According to r2SCAN meta-GGA, trigonal CaCo₂O₆ in P3̄1m (remark: without LO-TO splitting) has a highest phonon wavenumber at q = 0 (without LO–TO splitting) of 685 cm-1.
At the PET-OMat-S (machine-learned potential) level, tetragonal Sn₃Si₁₁ in I4̄m2 shows a V/N of 23.3 Å3/atom.
According to r2SCAN meta-GGA, B3As2N in Cmc21 has a conduction-band effective mass of 0.35 m0.
At the DFT (PBEsol) level, trigonal Rb₂SrO₂ in P3̄m1 shows a lowest optical-branch frequency at the BZ center (negative for an imaginary mode) of 59.45 cm-1.
At the r²SCAN+SOC level, trigonal RbSrRhF₆ in P312 (remark: doubtful) shows a conduction-band effective mass of 5.70 m0.
At the EV93 level, AlVO4 in F-43m shows a calculated lowest direct bandgap of 3.764 eV.
At the HSE06 hybrid DFT level, tetragonal HfCuAl₂ in P4/mmm shows a lowest optical-branch frequency at the BZ center (negative for an imaginary mode) of 106.6 cm-1.
At the OFR2 level, tetragonal HfIn₂Zn in I4̄m2 shows a V/N of 19.9 Å3/atom.
According to HSE06 hybrid DFT, TlVTe3 in C2221 has a V/N of 29.9 Å3/atom.
At the DFT (PBEsol) level, tetragonal PbSiGe₆ in I4̄ shows a bulk elastic modulus of 62 GPa.
According to rigid-ion Morse (force field), orthorhombic ZnSiO₃ in Amm2 has a G_H of 55.50 GPa, a Young's modulus (Voigt–Reuss–Hill average) of 143.6 GPa, a ν_H of 0.294, a polycrystalline longitudinal elastic wave velocity v_l of 7.155 km/s, a polycrystalline shear wave velocity of 3.867 km/s and an elastic Debye temperature θ_D of 551.3 K.
At the PBEsol+D3(BJ) level, monoclinic Au₂ZnSiS₂Te₂ in C2 shows a conduction-band effective mass of 0.25 m0.
At the DFT (PBEsol) level, rhombohedral ordered GeS₀.₂Te₀.₈ in R3̄m (remark: without LO-TO splitting) shows a highest phonon wavenumber at q = 0 (without LO–TO splitting) of 205 cm-1.
At the SG4 level, orthorhombic SrZn in Cmcm (with the lattice vectors of SrAl) shows a D(E) averaged from about 0.2 eV below to about 0.2 eV above E_F of 0.917 states/eV per atom and an average band velocity magnitude at E_F of 3.735 10⁵ m/s.
According to HSE06 hybrid DFT, rhombohedral CdSnO₃ in R3̄c has a calculated band gap of 2.52 eV. In experiments on CdSnO3 (Pnma), the optical gap is 3.0 eV (at an unstated temperature).
According to r2SCAN meta-GGA, CaMgAgLa in F-43m (remark: without LO-TO splitting) has a highest phonon wavenumber at q = 0 (without LO–TO splitting) of 207 cm-1.